First-principles data

Ge4Sn2Te3Se3 (C2/m) by r²SCAN (remark: doubtful: the gap is so narrow that the bands may be inverted) => hole effective mass mh* harmonically averaged over directions 0.056 m_e
SrCu3Ge4O12 (Im-3), +2% biaxial strain in the (001) plane, other dimensions held by r²SCAN => maximum spin magnetic moment on a single atom 0.664 μ_B, energy relative to the unstrained structure 11.30 meV/atom, average in-plane normal stress (+ tensile, − compressive) 9.847 GPa
Hg2Cd6S7Se (P3m1), +1% biaxial strain in the (11-20) plane by PBEsol => energy relative to the unstrained structure 1.217 meV/atom, average in-plane normal stress (+ tensile, − compressive) 0.788 GPa
WNb₂S₆ (P6̄m2), at 1.5 GPa by r2SCAN+D3(BJ) => a 3.258 Å, length of lattice vector c 18.31 Å, ρ_calc 5.546 g cm⁻³, mean NN distance 2.439 Å, shortest S–neighbor distance in the first coordination shell 2.422 Å, longest center-to-vertex distance in the S coordination polyhedron 2.455 Å
rhombohedral UCdO₄, +4.5% biaxial strain in the (0001) plane by r²SCAN (remark: doubtful: two programs disagree under PBEsol) => mean NN distance 2.111 Å
AgHgSI (Pmma) by WC => conduction-band effective mass 0.24 m_e
GaS (Cmcm) by r2SCAN+D3(BJ) => volume 21.5 Å^3/atom [experiment: GaS (P63/mmc): volume 21.57 Å³/atom (diffraction)]
In₅Ga₃Se₇S (P3m1), at 2 GPa by HSE06+D3 => volume 25.9 Å^3/atom
RuCoAg₂Al₆ (P3m1) by SevenNet-0 (machine-learned potential) (remark: without LO-TO splitting) => maximum zone-center phonon frequency (no LO-TO splitting) 347 cm^-1
V₃Ga₃Al₂ (Pmmm) by PET-OMAD-S (machine-learned potential) (remark: without LO-TO splitting) => maximum zone-center phonon frequency (no LO-TO splitting) 344 cm^-1
CS₁₄ (R3̄m), at 6 GPa by HSE06+D3(BJ) => calculated minimum vertical band gap 3.061 eV, hole effective mass mh* harmonically averaged over directions 1.372 m_e
B2 CoGa (Pm3̄m), +2.4% uniaxial strain along [001] by BLYP => N(E) within ~0.2 eV of EF 0.672 states/eV per atom, Fermi-surface average of vF 2.704 10⁵ m/s, energy relative to the unstrained structure -0.175 meV/atom, uniaxial normal stress (compression negative) 0.215 GPa
MnHfF₆ (R3̄) by vdW-DF-cx (remark: doubtful: it includes the strain energy of another functional's geometry) => E_form -3.33 eV atom⁻¹
Y3CuAg2Mg3 (P-62m) by PET-MAD-S 1.6 (machine-learned potential) => volume 22.9 Å^3/atom
YbCuIn₅ (P4/mmm) by PBEsol => ρ_calc 8.567 g cm⁻³, mean NN distance 2.874 Å, a 4.639 Å, length of lattice vector c 7.302 Å, average of the 8 shortest interatomic distances from the Cu site 2.755 Å
Pd₃Cd (Pm3̄m) by LAK (remark: doubtful) => Fermi-surface average of vF 3.216 10⁵ m/s
TiFeCoSi (P4₂22) by optB86b-vdW => magnetic moment 0.21 μB/atom [experiment: TiFeCoSi (F-43m): saturation moment per atom 0.3108 μB (magnetometry)]
ordered Zn₀.₂₅Cd₀.₇₅S (I4̄2m) by PBEsol => volume 23.1 Å^3/atom
Mg₂HgZnS₄ (I4̄2m), +1.5% shear strain between [100] and [001] by r²SCAN => calculated minimum vertical band gap 2.166 eV
MnO (Cm), at 2 GPa by r²SCAN (remark: doubtful) => calculated energy gap 0.56 eV [experiment: MnO (Fm-3m) at ambient pressure: band gap 3.6 eV (298 K)]
LaCrO3 (R-3c), +3% biaxial strain in the (10-10) plane by HSE06 => calculated energy gap 4.37 eV [experiment: unstrained LaCrO3 (orthorhombic, Pnma): optical gap 3.4 eV (optical measurement)]
TeBi₂ (P3̄m1), at 1 GPa by rev-vdW-DF2 => volume 34.3 Å^3/atom
LaCuO₃ (R3̄c), -0.5% biaxial strain in the (0001) plane by r²SCAN => strain component in the direction normal to (0001) 0.429 %
GaAl3P2Sb2 (Cm), +3% biaxial strain in the (001) plane by HSE06 => calculated minimum vertical band gap 0.721 eV, energy relative to the unstrained structure 17.25 meV/atom, average in-plane normal stress (+ tensile, − compressive) 3.636 GPa